rev-vdW-DF2 gives InB₅As₆ (space group Amm2) a calculated density of 4.312 g cm⁻³, a mean distance to the closest neighbouring atom of 2.008 angstrom, a unit-cell parameter a of 7.225 angstrom, a cell parameter along the b axis of 3.489 angstrom, a unit cell dimension c of 18.89 angstrom and a mean bond length between the In site and its 3 nearest neighbours of 2.383 angstrom.
DFT (PBE) predicts that IrCoRuSi₆ (space group I4mm) has a calculated density of 6.619 g cm⁻³, a mean distance to the closest neighbouring atom of 2.383 angstrom, a unit-cell parameter a of 3.828 angstrom, a unit cell dimension c of 17.83 angstrom and a mean bond length between the Ir site and its 8 nearest neighbours of 2.482 angstrom.
DFT (PBE) predicts that fcc Ca (space group Fm-3m) (-1% uniaxial strain along [001]) has an average volume per atom of 42.2 Å3/atom. In the lab, unstrained Ca (Fm-3m) shows a volume of 43.93 Å³/atom (298 K, diffraction).
DFT (PBEsol) gives AlInAsP (space group Pmm2) (remark: doubtful) an electron band mass of 0.10 m_e.